{"compound": "monoclinic RhCoPb3O6", "space_group": "C2/c, #15", "method": "PBE+U", "theoretical gap between filled and empty bands at the mesh's k-points, which can be wider than the band gap (0 if under 0.1 eV) [eV]": 0.00}
{"compound": "MoTe2", "system": "sheet", "method": "HSE06", "theoretical band gap [eV]": 1.60}
{"compound": "cubic InN", "space_group": "F-43m, #216", "expt.": "InN (P63mc): volume = 15.39 Å³/atom (diffraction)", "method": "PBE+D3(BJ)", "volume [Å³ per atom]": 16.0}
{"compound": "zinc-blende CdTe", "space_group": "F-43m, #216", "expt.": "volume = 34.01 Å³/atom (diffraction)", "method": "PBE+D3", "volume [Å³ per atom]": 35.0}
{"compound": "trigonal AlGa4InN6", "space_group": "P3m1, #156", "method": "HSE06@PBE", "theoretical smallest direct gap [eV]": 2.001}
{"compound": "rhombohedral ZnPbSSe", "space_group": "R3m, #160", "method": "PBE", "mean electron mass [electron masses]": 0.48}
{"compound": "CuAu-ordered AlGaAs2", "space_group": "P-4m2, #115", "system": "+2% uniaxial strain along [001]", "method": "RPBE+D3", "lowest optical phonon at the zone centre (negative if imaginary) [cm⁻¹]": 84.07}
{"compound": "hcp Pd", "system": "at 6 GPa", "expt.": "Pd (Fm-3m) at ambient pressure: volume = 14.71 Å³/atom (diffraction)", "method": "GFN1-xTB (tight binding)", "volume [Å³ per atom]": 15.3}
{"compound": "trigonal MoW2S6", "space_group": "P3m1, #156", "system": "+1.5% biaxial strain in the (0001) plane", "method": "GFN1-xTB (tight binding)", "remark": "doubtful: it relaxed to a cell whose proportions differ from the given one's by over 8%", "lowest optical phonon at the zone centre (negative if imaginary) [cm⁻¹]": 20.32}
{"compound": "willemite-II Si3N4", "space_group": "I-43d", "system": "-1% biaxial strain in the (111) plane", "expt.": "unstrained Si3N4 (P63/m): volume = 10.40 Å³/atom (295 K, diffraction)", "method": "SevenNet-l3i5+D3(BJ) (machine-learned potential)", "volume [Å³ per atom]": 9.4}
{"compound": "orthorhombic Sn8AuNi", "space_group": "C222, #21", "system": "+1.5% uniaxial strain along [001]", "method": "PBE", "longest distance from Au to its first shell of neighbours [Å]": 2.956, "mean transverse strain [%]": -0.307}
{"compound": "tetragonal MnKTlF4", "space_group": "I4mm, #107", "method": "PBEsol", "density [g/cm³]": 5.287, "mean distance to the nearest neighbour [Å]": 2.246, "lattice constant a [Å]": 4.194, "lattice constant c [Å]": 13.37, "mean distance from the Tl site to its 9 nearest neighbours [Å]": 2.924}